| compound | space group | system | method | remark | result | observed |
|---|---|---|---|---|---|---|
| MnGa2S2O2 | C2 | - | M05-2X | not the ground state | net magnetic moment 0.71 μB per atom | - |
| ZrHfS3Te | No. 156 | - | rVV10 | - | lowest optical phonon at the zone centre (negative if imaginary) 17.97 cm⁻¹ | - |
| Na3SbTe3 | No. 160 | - | MACE-MPA-0 (machine-learned potential) | doubtful: it relaxed to a cell whose proportions differ from the given one's by over 8% | formation energy -0.63 eV per atom | - |
| Ir5Ni | No. 123 | +1% equibiaxial strain in (110) | r²SCAN | - | computed band gap 0.00 eV | - |
| GaAl2N3 | No. 139 | -1.6% equibiaxial strain in (001) | ωB97X | - | computed band gap 8.96 eV | GaAl2N3 (alloy, P63mc): band gap = 4.87 eV (film, optical transmittance and reflectance) |
| ordered MgS0.25Te0.75 | No. 31 | - | r²SCAN | - | mean electron effective mass 0.22 electron masses | - |
| Pb4SnS3Se2 | No. 107 | - | PET-OMAD-S (machine-learned potential) | without LO-TO splitting | highest zone-center phonon frequency 190 cm⁻¹ | - |
| ScSbO4 | No. 14 | - | GGA-PBEsol | - | formation energy -2.39 eV per atom | - |